First-principles data

crystal, symmetry, theory, calculated electronic band gap [eV], measured
tetragonal zinc indium tin oxide (ZnIn22SnO32), "P-42m, No. 111", PBEsol, 0.00, -
Ca11Si6C6, P21/c, HSE06, 0.00, -
tetragonal mercury palladium platinum sulfide (HgPdPt2S4), "P42/mmc, No. 131", HSE06, 0.86, -
Nb5GeSb2, I4/mcm, r²SCAN+rVV10, 0.00, -
triclinic KMoOCl2F3, "P-1, No. 2", HSE06, 3.10, -
KTlGa2Te3, P2/m, DD-r²SCANH with spin-orbit coupling, 1.59, -
trigonal potassium sodium niobium selenide (KNaNb2Se4), "P-3m1, No. 164", HSE06, 1.12, -
trigonal Cs2GeH3, "P3m1, No. 156", r²SCAN, 0.00, -
tetragonal MgZnSi2As4, "I-4, No. 82", HSE06, 1.81, -
rhombohedral MnAl4P4Se, "R3m, No. 160", HSE06, 2.23, -
CaZn2Ti2Ta2O12, R-3, HSE06, 5.36, -
ZrTiRu2Rh2Al2, R3m, HSE06, 0.34, -
tetragonal ZnGeN2, "P-4m2, No. 115", DD-RSH-CAM with spin-orbit coupling, 2.95, "ZnGeN2 (Pna21): band gap = 3.2 eV (powder, diffuse reflectance at room temperature)"
orthorhombic strontium calcium cobalt nitride (Sr3CaCo4N4), "Pmmm, No. 47", HSE06, 0.79, -
rhombohedral calcium tin selenide (CaSnSe2), "R-3m, No. 166", HSE06, 1.45, -
irarsite (IrAsS), "P213, No. 198", r²SCAN+rVV10, 1.84, -
La3CuAs2Te2, Fdd2, HSE06, 0.92, -
trigonal potassium vanadium oxide (K3V5O14), "P31m, No. 157", HSE06, 3.53, -
orthorhombic HgZnAsI, "Pna21, No. 33", HSE06, 2.71, -
cubic silver telluride (AgTe), "Fm-3m, No. 225", r²SCAN+rVV10, 0.00, "AgTe (orthorhombic, Pnma): band gap = 0.73 eV"
orthorhombic B2O3, "Imm2, No. 44", DD-RSH-CAM, 10.94, B2O3 (amorphous): optical gap = 7.2 eV (UV absorption edge)
YAu8Sc7S16, Pm, r²SCANh, 2.40, -
rhombohedral Ba2SrTeO6, "R-3, No. 148", HSE06, 5.38, -
rhombohedral SiBCP, "R3m, No. 160", r²SCAN, 0.98, -
monoclinic BiAsO3, "P21/c, No. 14", DD-RSH-CAM with spin-orbit coupling, 3.92, -
rhombohedral cesium mercury zinc phosphide (Cs28HgZn7P14), "R-3, No. 148", HSE06, 1.52, -
rhombohedral scandium gallium oxide (ScGaO3), "R-3, No. 148", r²SCANh, 5.90, -
tetragonal LaTeCl, "P4/nmm, No. 129", HSE06, 1.19, -
orthorhombic hafnium niobium oxide (HfNb4O8), "Cmce, No. 64", r²SCANh, 1.49, -
Cs3As7, Cmc21, HSE06, 2.13, -
orthorhombic KNaCaSiS4, "P21212, No. 18", HSE06, 4.46, -
Cs4SiTe4, P-43n, HSE06, 2.82, -